Hf4 N3 [I4/mmm] by r2SCAN meta-GGA => lowest plasmon 16.20 eV, width of hyperbolic range 0.00 eV
O19 Y2 Zr8 [P-4m2], holes by r2SCAN + spin-orbit coupling (remark: The holes are so heavy that they may hop rather than move in bands, which the calculation assumes) => Seebeck coefficient at 300 K (doping 1e+18 per cm³) 685 μV/K, Seebeck coefficient at 300 K (doping 1e+19 per cm³) 487 μV/K, Seebeck coefficient at 300 K (doping 1e+20 per cm³) 288 μV/K, Seebeck coefficient at 300 K (doping 1e+21 per cm³) 87 μV/K
O6 Os1 Sr1 Ti1 [C2] by r2SCAN shifted to the HSE06 gap => refractive index at 589 nm (at 8° from a) 2.12, refractive index at 589 nm (nearly perpendicular to the ab plane) 2.21
MnIr2Al8 [Immm] by r2SCAN meta-GGA => quadrupole coupling size (Ir) 260 MHz, highest NQR line (Ir) 138 MHz
Co1 Ir6 Mn1 [P4/mmm] by r2SCAN meta-GGA => quadrupole coupling size (Co) 3.18 MHz, highest NQR line (Co) 0.682 MHz
KBe2B3O7 [C2/c], at 600 K by r2SCAN meta-GGA => median speed (heat carriers along the best direction) 2.4 km/s, median lifetime (heat carriers along the best direction) 1.2 ps
ZrGeTe [P4/nmm], holes by HSE06 + spin-orbit coupling => Seebeck coefficient at 900 K (doping 1e+18 per cm³) 2 μV/K, Seebeck coefficient at 900 K (doping 1e+19 per cm³) 2 μV/K, Seebeck coefficient at 900 K (doping 1e+20 per cm³) 2 μV/K
Dy1 Se2 Tl1 [R-3m] by HSE06 hybrid DFT => undoped Seebeck coefficient (a, 900 K) 3 μV/K
Au1 Ca1 P1 [P63/mmc], holes by HSE06 + spin-orbit coupling => Seebeck coefficient at 900 K (doping 1e+18 per cm³) -41 μV/K, Seebeck coefficient at 900 K (doping 1e+19 per cm³) -28 μV/K, Seebeck coefficient at 900 K (doping 1e+20 per cm³) 73 μV/K
zircon (ZrSiO4), complex of a fluorine dopant on an oxygen site and a fluorine dopant on an oxygen site by r2SCAN meta-GGA (remark: F_O–F_O(0) is lower with its parts further apart; the host may rearrange around F_O–F_O(0)) => transition level above valence band (+2/0) 4.10 eV
Zn4B6O13 [I-43m], B vacancy by HSE06 hybrid DFT (remark: further charges may be stable) => transition level above valence band (0/-1) 2.38 eV, transition level above valence band (-1/-3) 3.30 eV, transition level below conduction band (-1/-3) 2.18 eV
Sr2CoPdO5 [Cmc21] by r2SCAN meta-GGA => Curie Weiss temperature -105 K
Au1 Ca1 Cu1 Ga2 [I-4m2], 197Au Mössbauer spectrum by r2SCAN meta-GGA => quadrupole splitting (Au) 0.20 mm/s, field gradient Vzz (Au) 1.92 ×10²¹ V/m², field gradient's asymmetry (Au) 0.00
Ba1 Mg1 O2 [P4/nmm], interstitial hydrogen, in the growth that favours it most by r2SCAN with HSE06 band edges => formation energy with Fermi level in mid gap 0.79 eV
D022 VPt3 [I4/mmm] by r2SCAN0 => formation energy -0.68 eV/atom; vs experiment: formation enthalpy = -110 kJ/mol, or -0.284 eV/atom (direct synthesis calorimetry at 1473 K)
Ag1 Sr2 Y1 [P4mm] by r2SCAN meta-GGA => nearest neighbours (Y–Ag) 3.05 Å, nearest neighbours (Sr–Ag) 3.49 Å, nearest neighbours (Sr–Sr) 3.83 Å